Sr2CuFeO3S (P4/nmm): theory against experiment

Lattice constant a
- calculated, PBEsol: 3.844 Å
- calculated, r2SCAN: 3.9 Å
- measured: 3.902 Å (300 K, synchrotron powder X-ray diffraction)

Lattice constant c
- calculated, PBEsol: 15.54 Å
- calculated, r2SCAN: 15.61 Å
- measured: 15.644 Å (300 K, synchrotron powder X-ray diffraction)